LaRhGe3(100) surface (I4mm), 4.4 Å film by MS2 => theoretical band-gap energy 0.00 eV; vs observed: bulk LaRhGe3 (I4mm): band gap 0 eV (a metal, no gap)